{"formula": "NASICON-type KHf2(PO4)3", "xc": "DFT (r2SCAN)", "computed band gap [eV]": 5.80}
{"formula": "MgZn2S3", "sg": "Cmc21", "xc": "hybrid DFT (HSE06)", "computed band gap [eV]": 3.88}
{"formula": "ScZrN2", "sg": "P4/mmm", "xc": "DFT (r2SCAN)", "computed band gap [eV]": 0.00}
{"formula": "InAlTe3", "sg": "Cc", "xc": "r²SCAN+rVV10", "computed band gap [eV]": 1.21}
{"formula": "AlPO4", "sg": "P6222", "xc": "DD-RSH-CAM", "computed band gap [eV]": 10.87, "measured": "AlPO4 (phase not stated): optical gap = 8.1 eV"}
{"formula": "ZrSi2O6", "sg": "C2/c", "xc": "hybrid DFT (HSE06)", "computed band gap [eV]": 6.79}
{"formula": "Mg3ZnTe4", "sg": "P-43m", "xc": "hybrid DFT (HSE06)", "computed band gap [eV]": 2.77}
{"formula": "Mn4FeGe3", "sg": "P-31m", "xc": "DFT (r2SCAN)", "computed band gap [eV]": 0.00}
{"formula": "ZnH4C4O4", "sg": "C2/c", "xc": "DD-RSH-CAM with spin-orbit coupling", "computed band gap [eV]": 9.59}
{"formula": "Y3TaN4", "sg": "Cmmm", "xc": "DFT (r2SCAN)", "computed band gap [eV]": 0.00}
{"formula": "orthorhombic LaInO3", "sg": "Pnma", "xc": "DFT (r2SCAN)", "computed band gap [eV]": 3.50}
{"formula": "AlAs", "xc": "r²SCAN+rVV10", "computed band gap [eV]": 1.75, "measured": "band gap = 2.16 eV"}
{"formula": "Sn3Te4", "sg": "R-3m", "xc": "hybrid DFT (HSE06)", "computed band gap [eV]": 0.00}
{"formula": "Y4AlN3", "sg": "P63/mmc", "xc": "DFT (r2SCAN)", "computed band gap [eV]": 0.00}
{"formula": "AsTeSe2", "sg": "C2/c", "xc": "hybrid DFT (HSE06)", "computed band gap [eV]": 1.65}
{"formula": "Ca3PI3", "sg": "I4132", "xc": "r²SCAN+rVV10", "computed band gap [eV]": 2.38}
{"formula": "Sr2MgTeO6", "sg": "C2/m", "xc": "hybrid DFT (HSE06)", "computed band gap [eV]": 4.58}
{"formula": "ZnSc2O4", "sg": "Pnma", "xc": "DFT (r2SCAN)", "computed band gap [eV]": 3.92}
{"formula": "CaF2", "sg": "Pnma", "xc": "r²SCAN+rVV10", "computed band gap [eV]": 8.76, "measured": "CaF2 (Fm-3m): band gap = 12.1 eV (bulk)"}
{"formula": "CaCu2O2", "sg": "I41/amd", "xc": "hybrid DFT (HSE06)", "computed band gap [eV]": 2.75}
{"formula": "BaCuSF", "sg": "P4/nmm", "xc": "an optimally tuned hybrid with spin-orbit coupling", "computed band gap [eV]": 3.23, "measured": "band gap = 3.2 eV (P4/nmm, 298 K, bulk, undoped)"}
{"formula": "K2Cd3F8", "sg": "R-3m", "xc": "hybrid DFT (HSE06)", "computed band gap [eV]": 5.82}
{"formula": "SrS3", "sg": "Pmma", "xc": "DFT (r2SCAN)", "computed band gap [eV]": 0.60}
{"formula": "KCaAl2F9", "sg": "C2221", "xc": "GW (G0W0 from r²SCAN)", "computed band gap [eV]": 12.59}
{"formula": "Mg4Te3Se", "sg": "P-4m2", "xc": "hybrid DFT (HSE06)", "computed band gap [eV]": 3.06}
{"formula": "AlSiCN", "sg": "P3m1", "xc": "hybrid DFT (HSE06)", "computed band gap [eV]": 4.41}
{"formula": "BaMg5Sb4", "sg": "P-3m1", "xc": "hybrid DFT (HSE06)", "computed band gap [eV]": 0.82}
{"formula": "Ba2Zn3As2O2", "sg": "I4/mmm", "xc": "DFT (r2SCAN)", "computed band gap [eV]": 0.65}
{"formula": "ordered AgIn0.5Ga0.5S2", "sg": "I-4", "xc": "DD-r²SCANH with spin-orbit coupling", "computed band gap [eV]": 2.15}
{"formula": "Mg2PN3", "sg": "Cmc21", "xc": "an optimally tuned hybrid", "computed band gap [eV]": 5.96, "measured": "band gap = 5.0 eV (powder, diffuse reflectance)"}
{"formula": "monoclinic Sr2CdWO6", "xc": "hybrid DFT (HSE06)", "computed band gap [eV]": 4.69}
{"formula": "Lu(SeO3)F", "sg": "P21/m", "xc": "hybrid DFT (HSE06)", "computed band gap [eV]": 5.28}